Experiment gives InN (P63mc) a band gap of 0.7 eV (300 K, direct).
Task: estimate the LAK result for hexagonal InN.
Answer: theoretical smallest direct gap 0.243 eV

Q: What does DFT (LDA) give for Al2CO (P3m1) (on the lattice of Ga2CO)?
A: The theoretical electronic band gap is 0.0 eV.

Q: What does PBEsol+D3(BJ)-ATM give for WMoS2Se2 (P-6m2) (remark: doubtful)?
A: The low-frequency dielectric constant is 14.

Task: estimate the PBE+SOC result for Ba3Cu2As4 (C2/m).
Answer: electronic density of states near the Fermi level (within about 0.2 eV) 0.549 states/eV per atom

Task: estimate the r2SCAN+D3(BJ) result for Ge4SSe7 (C2) (+0.5% biaxial strain in the (010) plane).
Answer: mh* (harmonic average over directions) 0.542 m_e

Task: estimate the DFT (r2SCAN) result for CuAl3 (P4/mmm).
Answer: lowest Γ-point phonon frequency excluding acoustic modes (imaginary reported as negative) 117.7 cm^-1

Q: What does DFT (PBE) give for Co5Pd (P-3m1)?
A: The electronic density of states near the Fermi level (within about 0.4 eV) is 0.936 states/eV per atom, the spin polarisation in the vicinity of the Fermi level is -56.44 % and the max. atomic spin moment ms is 1.770 μ_B.

Q: What does HSEsol give for Mg2AsCl (R3m) (+0.75% uniaxial strain along [0001])?
A: The theoretical electronic band gap is 0.5 eV.

Q: What does DFT (PBE) give for BaSrCaMgGe2O8 (P3m1)?
A: The crystal density is 4.748 g/cm³, the mean NN distance is 1.938 Å, the a-axis lattice constant is 5.658 Å, the unit-cell parameter c is 7.095 Å and the avg. NN distance at the Ge site (4 neighbors) is 1.771 Å.

In the lab, unstrained CuInSe2 (I-42d) shows a highest zone-centre phonon of 212 cm⁻¹ (unpolarised far-infrared reflectivity).
Q: What does DFT (PBEsol) give for CuInSe2 (P3m1) (-1% biaxial strain in the (0001) plane) (remark: without LO-TO splitting)?
A: The maximum zone-center phonon frequency (no LO-TO splitting) is 226 cm^-1.

In the lab, HfO2 (PbCl2 type, Pnma) shows a bulk modulus of 340 GPa.
Task: estimate the MACE-MPA-0 (machine-learned potential) result for cubic HfO2.
Answer: K0 248 GPa

Task: estimate the PET-OMat-S (machine-learned potential) result for Mg3Cd3P4 (P-42m) (remark: without LO-TO splitting).
Answer: maximum zone-center phonon frequency (no LO-TO splitting) 323 cm^-1